Calculated properties

* silver chloride (R3m), (11-20) slab, 6.3 Å film: PET-OMAD-S (machine-learned potential) γ_surf 0.06 J/m^2
* ZrPdGe (Pnma): DFT (r2SCAN) cell parameter a 6.712 Å, b-axis length 3.960 Å, lattice parameter c 7.737 Å, D_calc 8.731 g/cm3, average distance from each atom to its closest neighbor 2.622 Å, mean nearest-neighbour (NN) distance of zirconium for a coordination number of 15 3.109 Å [experiment: a = 6.677, b = 3.954, c = 7.702 Å (quoted from experiment, on the paper's own axes)]
* trirutile zinc tantalate, substitutional carbon on the oxygen site (C_O) (site 1 of 2), 8.33% C: DFT-PBEsol net magnetic moment of the simulation cell (spin only) 2 μB
* ordered Zr0.5Ti0.5Fe (P4/mmm), neutral titanium vacancy (V_Ti), 32-atom cell: HISS (remark: doubtful: the average over energy may be far from the value at the Fermi level itself, and can even change the other way) electronic density of states near the Fermi level (within about 0.4 eV) 0.265 states/eV per atom
* HgZn2Te3 (P3m1): PET-OMat-S (machine-learned potential) incompressibility 39 GPa
* B4P3Sb (Amm2), neutral native antimony interstitial (Sb_i), 64-atom cell, from the pure elements: DFT-PBEsol (remark: doubtful: a label or description may not fit the structure that was computed) formation enthalpy 6.54 eV
* Co2GaGe2 (P-3m1): DFT (LDA) calculated band gap 0.00 eV
* Tl3CdBi (P2_1/m): hybrid DFT (HSE06) calculated band gap 0.00 eV
* RuCuAl6 (P2/m), neutral ruthenium vacancy (V_Ru), 32-atom cell: hybrid DFT (HSE06) electronic density of states near the Fermi level (within about 0.4 eV) 0.325 states/eV per atom
* TiRhAl5 (P4/mmm), neutral titanium vacancy (V_Ti), 28-atom cell: DFT (LDA) electronic density of states near the Fermi level (within about 0.4 eV) 0.375 states/eV per atom
* Nb2Ru (P-3m1): DFT (LDA) (remark: doubtful: it includes the strain energy of another functional's geometry) ΔE_f -0.18 eV atom⁻¹
* PbCd3SSe3 (Pmm2), substitutional antimony on the lead site (Sb_Pb), 1 in 4: DFT-PBEsol (remark: doubtful) calculated largest spacing between adjacent energy levels near the Fermi level 0.349 eV
* PtAg3 (I4/mmm), Cu substituting for Ag (site 1 of 2), 1 in 24: DFT-PBEsol electronic density of states near the Fermi level (within about 0.4 eV) 0.297 states/eV per atom
* Au4Ag4Sn (I4/mmm), (110) slab, 18.9 Å film: DFT (r2SCAN) (remark: doubtful) electronic density of states near the Fermi level (within about 0.2 eV) 0.288 states/eV per atom
* Ni6Pd2Sn3Sb (Pmm2): r²SCAN+rVV10 (remark: doubtful: it includes the strain energy of another functional's geometry) ΔE_f -0.15 eV atom⁻¹
* Mg2CdZnTe4 (R3m), (11-20) surface, 11.2 Å film: hybrid DFT (HSE06) E_vac − E_VBM 5.99 eV
* Fe6GaGe (P-6m2): PBEsol+DMFT maximum long-time d-shell magnetic moment in the paramagnetic phase 1.663 μB, largest instantaneous d-shell magnetic moment 2.283 μB
* MoInO4 (Cmmm), (010) surface, 10.2 Å film: r²SCAN+rVV10 net spin moment 0.17 μ_B/atom
* SrZrAs2O8 (C2/m), substitutional antimony on the arsenic site (Sb_As), 1 in 6: hybrid DFT (HSE06) calculated largest spacing between adjacent energy levels near the Fermi level 5.290 eV, calculated occupied-unoccupied gap 5.290 eV
* Y2CoSi2 (C2/m), (010) slab, 6.1 Å film: DFT (r2SCAN) γ_surf 1.78 J/m^2
* Mg2Eu, (10-10)-oriented slab, about 11 Å thick, with Sr for the outermost Eu: DFT-PBEsol (remark: doubtful) electronic density of states near the Fermi level (within about 0.2 eV) 1.080 states/eV per atom
* ScPtSn, (10-10)-oriented slab, about 8 Å thick, with Pd for the outermost Pt: DFT (r2SCAN) work function φ 4.55 eV
* Ta2NbW3C6 (Cm), Hf substituting for W (site 2 of 3), 1 in 6: rSCAN (remark: doubtful: it includes the strain energy of another functional's geometry) substitution energy E_sub 0.23 eV
* ordered Mg0.5Zn0.5S (Pnma), (010) slab, 5.5 Å film: DFT (LDA) CBM depth below vacuum 3.99 eV
* B4PAs2Sb (Cm), neutral P-on-Sb antisite, 48-atom cell: hybrid DFT (HSE06) calculated largest spacing between adjacent energy levels near the Fermi level 1.509 eV, calculated occupied-unoccupied gap 1.509 eV
* Al2SiSe (I-42d), (110) slab, 4.0 Å film: DFT-PBEsol E_vac − E_VBM 5.30 eV
* MgAg2Sn (P4/mmm): DFT (r2SCAN) electronic density of states near the Fermi level (within about 0.4 eV) 0.279 states/eV per atom
* L11 PtCu: vdW-DF-cx electronic density of states near the Fermi level (within about 0.4 eV) 0.545 states/eV per atom
* Rh4ZnGe2 (P4/mmm), substitutional lithium on the zinc site (Li_Zn), 1 in 4: hybrid DFT (HSE06) substitution energy E_sub -0.27 eV
* Y5PdAl4 (P4/mmm): PET-MAD-S 1.6 (machine-learned potential) shear modulus (VRH average) 33.96 GPa, modulus of elasticity (Hill average) 86.70 GPa, C11 94.81 GPa, C12 49.28 GPa, C13 52.35 GPa, C33 84.36 GPa
* fluorite-type CoSi2 (Fm-3m), Fe substituting for Si, 1 in 32: DFT-PBEsol substitution energy E_sub 1.21 eV
* Sr2FeO3 (Immm), (001) slab, 12.4 Å film: PET-OMat-S (machine-learned potential) γ_surf 0.58 J/m^2